| Compound | Space group | Case | Theory | Remark | Result | lab value |
|---|---|---|---|---|---|---|
| EuRh3B | R-3m, rhombohedral | Sr atom occupying a Eu lattice site, substituted fraction x = 1/7 | DFT (PBEsol) | - | density of states within about 0.4 eV of the Fermi energy 1.857 states/eV per atom; spin polarization near the Fermi level 66.09 %; net μ_spin per cell 36 Bohr magnetons; highest spin moment of any atom 6.401 Bohr magnetons | - |
| rhombohedral perovskite LaCuO3 | - | P atom occupying a Cu lattice site, substituted fraction x = 1/8 | SevenNet-l3i5 (machine-learned potential) | - | ΔE_sub -5.5 eV | - |
| (110) Fe2NiGa surface | F-43m, cubic | 8.0-Å-thick slab | r2SCAN meta-GGA | - | net spin moment 1.5 μB per atom | - |
| PdSnS | P213, cubic | neutral vacant Sn site, 24-atom simulation cell | optB88-vdW | - | computed gap between the highest occupied and lowest unoccupied levels 0.000 eV | - |
| NaSe2 | I-42d | S substituting for Se (4-fold site), 1 in 32 | vdW-DF-cx | doubtful: it includes the strain energy of another functional's geometry | ΔE_sub -0.2 eV | - |
| ordered Ba0.875Ca0.125Pb2 | Pm, monoclinic | - | PET-MAD-S 1.6 (machine-learned potential) | - | transverse elastic wave velocity in the polycrystal 1.220 km/s; θD from the mean sound velocity 121.0 K | - |
| ordered Mg0.5Hg0.5Se | P21/m, monoclinic | Cd atom occupying a Hg lattice site, substituted fraction x = 1/8 | HSE06 hybrid DFT | - | ΔE_sub -0.6 eV | - |
| BaCN2 | R-3c, rhombohedral | B atom occupying a C lattice site, substituted fraction x = 1/12 | DD-PBE0 | - | computed gap between the highest occupied and lowest unoccupied levels 2.899 eV; net μ_spin per cell 1 Bohr magnetons; highest spin moment of any atom 0.286 Bohr magnetons | - |
| Ga2SnBi2 | I4/mmm | (101) surface, 11.2 Å film | DFT (PBEsol) | - | average nearest-neighbor distance ⟨dNN⟩ 2.818 Å; film thickness (nucleus to nucleus) 10.23 Å; minimum distance between any two atoms 2.595 Å | - |
| ordered Hf0.25Zr0.25Ti0.5SSe | C2/m, monoclinic | - | rev-vdW-DF2 | - | formation enthalpy -1.4 eV per atom | - |
| (100) CsMgBi surface | P4/nmm, tetragonal | 5.0-Å-thick slab | TM | - | valence band maximum below the vacuum level 2.5 eV | - |
| (11-20) ZrCuSn surface | P-6m2, hexagonal | 4.4-Å-thick slab | HISS | - | density of states within about 0.2 eV of the Fermi energy 0.569 states/eV per atom | - |
| ordered Sr2Al1.5Ga1.5 | Amm2, orthorhombic | - | AM05 | doubtful: it includes the strain energy of another functional's geometry | formation enthalpy -0.3 eV per atom | - |
| Cr3Al4 | I4/mmm, tetragonal | - | DFT (PBEsol) | - | density of states within about 0.4 eV of the Fermi energy 0.546 states/eV per atom; spin polarization near the Fermi level -8.99 %; highest spin moment of any atom 1.844 Bohr magnetons | - |
| Zr2TiS6 | P-3m1 | - | B3PW91 | - | computed maximum gap around the Fermi energy 1.555 eV; computed gap between the highest occupied and lowest unoccupied levels 1.555 eV | - |
| Ta2N | P-31m | - | vdW-DF-cx | doubtful: it includes the strain energy of another functional's geometry | formation enthalpy -1.2 eV per atom | formation enthalpy = -270.7 kJ/mol, or -0.9352 eV/atom (298.15 K, combustion bomb calorimetry) |